When TaWS₃Se (P3m1) (+2% (0001) biaxial strain, out-of-plane dimension fixed) is calculated with DFT (LDA), the DOS near E_F (about ±0.2 eV) is 0.429 states/eV per atom. When the gallium aluminum oxide GaAlO₃ (Cm) is calculated with PET-MAD-S 1.6 (machine-learned potential), the atomic volume is 10 Å^3/atom. We ran HSE06@PBE on Sb₄Se₃Te₃ (Pmn2₁) (remark: doubtful: the k-points may have missed a band edge, or a crossing of bands) and found that its computed energy band gap is 0.6 eV. Measurements on Sb2Se1.5Te1.5 (alloy) find an optical gap of 0.09 eV (optical properties). When Sn₂GeSi₃As₈ (Pm) is calculated with DFT (PBEsol), the atomic volume is 25 Å^3/atom. When the neodymium vanadium oxide NdVO₃ (Pm3̄m) (cell parameters taken from NdCrO₃) is calculated with DFT (PBEsol), the mean distance to the closest neighbouring atom is 2.059 Å and the mean distance d_avg of the 6 nearest atoms from the V site is 1.902 Å. When the Co-Pd compound Co₂Pd (P3̄m1) (-1.5% axial strain in the [0001] direction) is calculated with DFT (LDA), the DOS near E_F (about ±0.2 eV) is 0.932 states/eV per atom, the average v_F is 3.540 10⁵ m/s, the DOS spin polarization near E_F is -61.63 % and the maximum atom-resolved spin moment is 1.778 Bohr magnetons. When the Co-Ag-Cu compound Co₂Ag₃Cu₁₁ (P3m1) (-2.4% axial strain in the [0001] direction) is calculated with DFT (PBEsol), the computed energy band gap is 0.0 eV. We ran DFT (r2SCAN) on the tin silicide SnSi₇ (Cm) (+1.5% axial strain in the [100] direction) and found that its atomic volume is 22 Å^3/atom. We ran MACE-MPA-0 (machine-learned potential) on TaNbO5 (I4mm) and found that its atomic volume is 19 Å^3/atom. When In₄PAs₂Sb (Cm) (-1.5% (001) biaxial strain) is calculated with DFT (PBEsol), the longest Sb bond length in the first coordination shell is 2.775 Å and the strain perpendicular to the (001) plane is 1.415 %. We ran PET-OMat-S (machine-learned potential) on layered hexagonal AlN (P6₃/mmc) and found that its atomic volume is 10 Å^3/atom. When AlN (P63mc) is measured, the volume is 10.43 Å³/atom (diffraction). We ran vdW-DF-cx on the barium lead oxide Ba₃PbO (Pm3̄m) (cell parameters taken from Sr₃PbO) and found that its bulk modulus K is 82 GPa.